Computed values

Calculations on the zinc chromium titanium sulfide ZnCrTiS4 in Imma, orthorhombic with DFT (r2SCAN) (remark: may be too low, without LO-TO splitting) yield a max. phonon frequency of 407 cm^-1.

Calculations on Y5Ge2O12 in C2/m, monoclinic with DFT (r2SCAN) (remark: may be too low, without LO-TO splitting) yield a max. phonon frequency of 681 cm^-1.

With r²SCAN+rVV10, we obtain for Sr2OI2 in Ibam, orthorhombic a max. phonon frequency of 463 cm^-1, a mean phonon frequency of 145 cm^-1, a Debye temperature from the mean lattice vibrational frequency of 277 K, a width of the largest phonon bandgap of 83 cm^-1, a ZPE of 26.9 meV atom⁻¹ and a constant-volume specific heat (Cv, 298 K) of 0.263 J g⁻¹ K⁻¹.

Experimentally, C (P63/mmc) has a Debye temperature of 413 K (graphite, compiled low-temperature limit). Calculations on graphite (C) in P63/mmc with r²SCAN+rVV10 yield a max. phonon frequency of 1627 cm^-1, a mean phonon frequency of 939 cm^-1, a Debye temperature from the mean lattice vibrational frequency of 1800 K, a width of the largest phonon bandgap of 0 cm^-1, a ZPE of 174.5 meV atom⁻¹ and a constant-volume specific heat (Cv, 298 K) of 0.698 J g⁻¹ K⁻¹.

Calculations on C8H10N4O2 in P2_1/c, monoclinic with r²SCAN+rVV10 yield a max. phonon frequency of 3586 cm^-1, a highest long-wavelength LO phonon frequency ω_LO of 3586 cm^-1, a mean phonon frequency of 1157 cm^-1, a Debye temperature from the mean lattice vibrational frequency of 2219 K, a width of the largest phonon bandgap of 1487 cm^-1 and a ZPE of 215.2 meV atom⁻¹.

Calculations on the zinc beryllium oxide Zn2BeO3 in Imm2, orthorhombic with DFT (r2SCAN) yield a max. phonon frequency of 883 cm^-1, a highest long-wavelength LO phonon frequency ω_LO of 883 cm^-1, a mean phonon frequency of 407 cm^-1, a Debye temperature from the mean lattice vibrational frequency of 781 K, a width of the largest phonon bandgap of 0 cm^-1 and a ZPE of 75.7 meV atom⁻¹.

With r²SCAN+rVV10, we obtain for the strontium tin sulfide Sr2SnS4 in Ama2, orthorhombic a max. phonon frequency of 381 cm^-1, a highest long-wavelength LO phonon frequency ω_LO of 381 cm^-1, a mean phonon frequency of 177 cm^-1, a Debye temperature from the mean lattice vibrational frequency of 340 K, a width of the largest phonon bandgap of 28 cm^-1 and a ZPE of 33.0 meV atom⁻¹.

With r²SCAN+rVV10, we obtain for BiO(IO3) in Pca21 a max. phonon frequency of 784 cm^-1, a mean phonon frequency of 304 cm^-1, a Debye temperature from the mean lattice vibrational frequency of 584 K, a width of the largest phonon bandgap of 100 cm^-1, a ZPE of 56.6 meV atom⁻¹ and a constant-volume specific heat (Cv, 298 K) of 0.302 J g⁻¹ K⁻¹.

With DFT (r2SCAN), we obtain for Ba3Ho2Cu2PtO10 in C2/m a max. phonon frequency of 653 cm^-1, a highest long-wavelength LO phonon frequency ω_LO of 641 cm^-1, a mean phonon frequency of 286 cm^-1, a Debye temperature from the mean lattice vibrational frequency of 549 K, a width of the largest phonon bandgap of 0 cm^-1 and a ZPE of 53.2 meV atom⁻¹.

With r²SCAN+rVV10, we obtain for 1T-GeI2 a max. phonon frequency of 188 cm^-1, a highest long-wavelength LO phonon frequency ω_LO of 187 cm^-1, a mean phonon frequency of 81 cm^-1, a Debye temperature from the mean lattice vibrational frequency of 156 K, a width of the largest phonon bandgap of 0 cm^-1 and a ZPE of 15.1 meV atom⁻¹.

Calculations on Rb3Cr(OH)6 in R-3c with r²SCAN+U (remark: has imaginary modes) yield a max. phonon frequency of 3788 cm^-1 and a highest long-wavelength LO phonon frequency ω_LO of 3788 cm^-1.

Calculations on spinel Dy2CdS4 with r²SCAN+rVV10 yield a max. phonon frequency of 344 cm^-1, a mean phonon frequency of 180 cm^-1, a Debye temperature from the mean lattice vibrational frequency of 346 K, a width of the largest phonon bandgap of 15 cm^-1, a ZPE of 33.5 meV atom⁻¹ and a constant-volume specific heat (Cv, 298 K) of 0.286 J g⁻¹ K⁻¹.

With r²SCAN+rVV10, we obtain for the strontium calcium tin telluride SrCaSn2Te4 in P2/m, monoclinic a max. phonon frequency of 192 cm^-1, a highest long-wavelength LO phonon frequency ω_LO of 192 cm^-1, a mean phonon frequency of 93 cm^-1, a Debye temperature from the mean lattice vibrational frequency of 177 K, a width of the largest phonon bandgap of 0 cm^-1 and a ZPE of 17.2 meV atom⁻¹.

With DFT (r2SCAN), we obtain for Li8PuO6 in R-3 a max. phonon frequency of 741 cm^-1, a highest long-wavelength LO phonon frequency ω_LO of 720 cm^-1, a mean phonon frequency of 383 cm^-1, a Debye temperature from the mean lattice vibrational frequency of 735 K, a width of the largest phonon bandgap of 39 cm^-1 and a ZPE of 71.2 meV atom⁻¹.

With DFT (r2SCAN), we obtain for hauerite (MnS2) in Pa-3 a max. phonon frequency of 478 cm^-1, a mean phonon frequency of 213 cm^-1, a Debye temperature from the mean lattice vibrational frequency of 409 K, a width of the largest phonon bandgap of 211 cm^-1, a ZPE of 39.6 meV atom⁻¹ and a constant-volume specific heat (Cv, 298 K) of 0.567 J g⁻¹ K⁻¹.

With DFT (r2SCAN), we obtain for Li2ZrTeO6 in R3, rhombohedral a max. phonon frequency of 835 cm^-1, a highest long-wavelength LO phonon frequency ω_LO of 831 cm^-1, a mean phonon frequency of 389 cm^-1, a Debye temperature from the mean lattice vibrational frequency of 745 K, a width of the largest phonon bandgap of 110 cm^-1 and a ZPE of 72.3 meV atom⁻¹.

Calculations on the lutetium molybdenum oxide LuMoO4 in C2/c, monoclinic with r²SCAN+U yield a max. phonon frequency of 840 cm^-1, a highest long-wavelength LO phonon frequency ω_LO of 822 cm^-1, a mean phonon frequency of 363 cm^-1, a Debye temperature from the mean lattice vibrational frequency of 696 K, a width of the largest phonon bandgap of 14 cm^-1 and a ZPE of 67.5 meV atom⁻¹.

With r²SCAN+rVV10, we obtain for the silver copper aluminum telluride AgCuAl2Te4 in I-4, tetragonal a max. phonon frequency of 335 cm^-1, a highest long-wavelength LO phonon frequency ω_LO of 331 cm^-1, a mean phonon frequency of 152 cm^-1, a Debye temperature from the mean lattice vibrational frequency of 292 K, a width of the largest phonon bandgap of 117 cm^-1 and a ZPE of 28.3 meV atom⁻¹.

With DFT (r2SCAN), we obtain for Na4Sn2Si3O12 in R-3c a max. phonon frequency of 1122 cm^-1, a highest long-wavelength LO phonon frequency ω_LO of 1122 cm^-1, a mean phonon frequency of 409 cm^-1, a Debye temperature from the mean lattice vibrational frequency of 785 K, a width of the largest phonon bandgap of 263 cm^-1 and a ZPE of 76.1 meV atom⁻¹.

In the lab, Ru2Ge3 (Pbcn) shows a Debye temperature of 435 K (room-temperature modification, 1.5 to 5 K, calorimetric, heat capacity). With DFT (r2SCAN), we obtain for orthorhombic Ru2Ge3 a max. phonon frequency of 347 cm^-1, a highest long-wavelength LO phonon frequency ω_LO of 347 cm^-1, a mean phonon frequency of 193 cm^-1, a Debye temperature from the mean lattice vibrational frequency of 370 K, a width of the largest phonon bandgap of 0 cm^-1 and a ZPE of 35.9 meV atom⁻¹.

Calculations on the magnesium cobalt chromium sulfide Mg2Co3CrS8 in R-3m, rhombohedral with DFT (r2SCAN) yield a max. phonon frequency of 431 cm^-1, a highest long-wavelength LO phonon frequency ω_LO of 412 cm^-1, a mean phonon frequency of 271 cm^-1, a Debye temperature from the mean lattice vibrational frequency of 520 K, a width of the largest phonon bandgap of 6 cm^-1 and a ZPE of 50.4 meV atom⁻¹.

With r²SCAN+rVV10, we obtain for the barium strontium arsenide BaSr2As2 in P-3m1, trigonal a max. phonon frequency of 198 cm^-1, a highest long-wavelength LO phonon frequency ω_LO of 198 cm^-1, a mean phonon frequency of 107 cm^-1, a Debye temperature from the mean lattice vibrational frequency of 205 K, a width of the largest phonon bandgap of 0 cm^-1 and a ZPE of 19.9 meV atom⁻¹.

With r²SCAN+U, we obtain for MoSiP3O11 in R-3c, rhombohedral a max. phonon frequency of 1309 cm^-1, a mean phonon frequency of 547 cm^-1, a Debye temperature from the mean lattice vibrational frequency of 1049 K, a width of the largest phonon bandgap of 112 cm^-1, a ZPE of 101.7 meV atom⁻¹ and a constant-volume specific heat (Cv, 298 K) of 0.618 J g⁻¹ K⁻¹.

Calculations on SiSeS in Cmmm, orthorhombic with r²SCAN+rVV10 yield a max. phonon frequency of 606 cm^-1, a highest long-wavelength LO phonon frequency ω_LO of 606 cm^-1, a mean phonon frequency of 263 cm^-1, a Debye temperature from the mean lattice vibrational frequency of 504 K, a width of the largest phonon bandgap of 50 cm^-1 and a ZPE of 48.9 meV atom⁻¹.

With DFT (r2SCAN), we obtain for Cu3NbTe2S2 in Cmm2 a max. phonon frequency of 426 cm^-1, a highest long-wavelength LO phonon frequency ω_LO of 426 cm^-1, a mean phonon frequency of 172 cm^-1, a Debye temperature from the mean lattice vibrational frequency of 331 K, a width of the largest phonon bandgap of 123 cm^-1 and a ZPE of 32.1 meV atom⁻¹.

Calculations on KNdPdO3 in C2/m with DFT (r2SCAN) yield a max. phonon frequency of 725 cm^-1, a highest long-wavelength LO phonon frequency ω_LO of 725 cm^-1, a mean phonon frequency of 268 cm^-1, a Debye temperature from the mean lattice vibrational frequency of 513 K, a width of the largest phonon bandgap of 48 cm^-1 and a ZPE of 49.8 meV atom⁻¹.

With r²SCAN+rVV10, we obtain for the barium silver aluminum sulfide Ba2AgAlS4 in P2_1/c, monoclinic a max. phonon frequency of 489 cm^-1, a highest long-wavelength LO phonon frequency ω_LO of 489 cm^-1, a mean phonon frequency of 181 cm^-1, a Debye temperature from the mean lattice vibrational frequency of 347 K, a width of the largest phonon bandgap of 61 cm^-1 and a ZPE of 33.7 meV atom⁻¹.

With r²SCAN+U, we obtain for Ti(SO3)2 in P21/c a max. phonon frequency of 1074 cm^-1, a highest long-wavelength LO phonon frequency ω_LO of 1069 cm^-1, a mean phonon frequency of 441 cm^-1, a Debye temperature from the mean lattice vibrational frequency of 846 K, a width of the largest phonon bandgap of 112 cm^-1 and a ZPE of 82.1 meV atom⁻¹.

With r²SCAN+U, we obtain for the iron fluoride FeF3 in Fd-3m, cubic a max. phonon frequency of 646 cm^-1, a highest long-wavelength LO phonon frequency ω_LO of 622 cm^-1, a mean phonon frequency of 294 cm^-1, a Debye temperature from the mean lattice vibrational frequency of 565 K, a width of the largest phonon bandgap of 98 cm^-1 and a ZPE of 54.8 meV atom⁻¹.

Calculations on the calcium vanadium fluoride Ca4VF10 in C2/m, monoclinic with r²SCAN+U yield a max. phonon frequency of 488 cm^-1, a highest long-wavelength LO phonon frequency ω_LO of 484 cm^-1, a mean phonon frequency of 260 cm^-1, a Debye temperature from the mean lattice vibrational frequency of 499 K, a width of the largest phonon bandgap of 0 cm^-1 and a ZPE of 48.4 meV atom⁻¹.

With DFT (r2SCAN), we obtain for YSiBO5 in P3_1, trigonal a max. phonon frequency of 1185 cm^-1, a highest long-wavelength LO phonon frequency ω_LO of 1170 cm^-1, a mean phonon frequency of 537 cm^-1, a Debye temperature from the mean lattice vibrational frequency of 1031 K, a width of the largest phonon bandgap of 32 cm^-1 and a ZPE of 99.9 meV atom⁻¹.

With r²SCAN+rVV10, we obtain for BiSb3Te6 in R-3m a max. phonon frequency of 168 cm^-1, a mean phonon frequency of 86 cm^-1, a Debye temperature from the mean lattice vibrational frequency of 165 K, a width of the largest phonon bandgap of 0 cm^-1, a ZPE of 16.0 meV atom⁻¹ and a constant-volume specific heat (Cv, 298 K) of 0.183 J g⁻¹ K⁻¹.